MgZn5Se6 (space group P3m1) was studied in DFT-PBEsol, where its θ_D^el equals 263.6 K. Zr2BP (space group Cmcm) was studied in DFT-r2SCAN, where its K_0 equals 125 GPa. HfTi3C4 (space group Pmmm) was studied in DFT-PBEsol, where its DOS near E_F (about ±0.2 eV) equals 0.269 states/eV per atom. YHgPb (space group P63mc) was studied in MACE-MPA-0 (machine-learned potential) (remark: doubtful: it relaxed to a cell whose proportions differ from the given one's by over 8%), where its second-order elastic constant C11 equals 57.30 GPa, its second-order elastic constant C12 equals 58.32 GPa, its second-order elastic constant C13 equals 39.05 GPa, its second-order elastic constant C33 equals 44.33 GPa and its second-order elastic constant C44 equals 17.50 GPa. Within DFT-HSE06, Zr2CoNi (space group Amm2) is found to have a theoretical electronic band gap of 0.00 eV. C12H20CoN2O12 (space group C2/m) (at 1 GPa) was studied in r²SCAN+rVV10, where its volume per atom equals 8.5 Å³/atom. Measurements on C12H20CoN2O12 (C2/m) at ambient pressure find a volume of 9.18 Å³/atom (293 K, diffraction). Within WC, SnBe3S3Se (space group Pmm2) (remark: doubtful: the gap is so narrow that the bands may be inverted) is found to have a harmonic mean of the directional hole effective masses of 0.431 m0. TiRuNi3Si3 (space group Amm2) was studied in DFT-PBEsol, where its density equals 7.162 g cm⁻³, its ⟨d_NN⟩ equals 2.389 Å, its a equals 3.826 Å, its b-axis length equals 7.848 Å, its cell length c equals 6.320 Å and its mean Si-site bond distance (CN = 14) equals 2.665 Å. Within optB86b-vdW, Ti2V2C3 (space group R3m) is found to have a DOS near E_F (about ±0.2 eV) of 0.505 states/eV per atom. Within DFT (LDA), K2GeBr6 (space group I4/m) is found to have a volume per atom of 27.6 Å³/atom. Within WC, K2NiF4-type Ca2GeO4 (space group I4/mmm) is found to have a harmonic mean of the directional hole effective masses of 1.246 m0. Na3Mg4Y (space group P4/mmm) was studied in DFT-PBEsol (remark: without LO-TO splitting), where its highest-frequency Γ mode without LO–TO splitting equals 194 cm-1. ZnAuAg3 (space group P1) was studied in DFT-r2SCAN, where its DOS near E_F (about ±0.4 eV) equals 0.252 states/eV per atom and its configurational energy relative to the ordered Cm structure containing 100% unlike pairs equals 13.41 meV atom⁻¹. PtMoO4 (space group P2/c) was studied in PET-MAD-S 1.6 (machine-learned potential), where its volume per atom equals 11.1 Å³/atom. VMnFeAl (space group F-43m) was studied in WC, where its net spin moment equals 0.24 Bohr magnetons per atom. Experiment gives it a saturation moment per atom of 0.21 μB (quaternary Heusler with Fe/Mn disorder, 3 K, isothermal magnetization). Within DFT-r2SCAN, CdGe3Se2Te2 (space group R3m) is found to have a CBM effective mass of 0.17 m0. HfNi4S4 (space group I-42m) was studied in DFT (LDA), where its volume per atom equals 15.6 Å³/atom. Ga2TaSbO8 (space group Cmmm) was studied in MACE-MPA-0 (machine-learned potential), where its lowest q = 0 optical phonon frequency ν_opt (minus sign if imaginary) equals 88.37 cm-1. Within MACE-MPA-0 (machine-learned potential), Ca6NAsBi2 (space group Fm-3m) (remark: without LO-TO splitting) is found to have a highest-frequency Γ mode without LO–TO splitting of 289 cm-1. Fe7Co (space group R-3m) was studied in EAM (force field), where its volume per atom equals 11.7 Å³/atom. Within DFT-PBEsol, Ba4SbTe2I (space group P2) (remark: doubtful: it relaxed to a cell whose proportions differ from the given one's by over 8%) is found to have a volume per atom of 42.5 Å³/atom. NbWS2Se2 (space group Pm) was studied in r²SCAN+D3(BJ), where its volume per atom equals 20.0 Å³/atom. HfNbPtS6 (space group P3m1) (uniaxial [11-20] strain of +2%) was studied in DFT-r2SCAN, where its R(589 nm) equals 36.22 %, its 589 nm refractive index equals 3.717, its extinction coefficient k at 589 nm equals 1.031, its 193 nm refractive index equals 2.171 and its extinction coefficient k at 193 nm equals 1.801. Lu5CSe4 (space group I4/m) was studied in SevenNet-0 (machine-learned potential), where its arithmetic mean of the Voigt and Reuss shear moduli equals 36.15 GPa, its E_Hill equals 92.97 GPa, its ν_VRH equals 0.286, its aggregate compressional wave velocity V_P equals 3.583 km/s, its shear sound speed (polycrystalline) equals 1.962 km/s and its θ_D^el equals 235.1 K.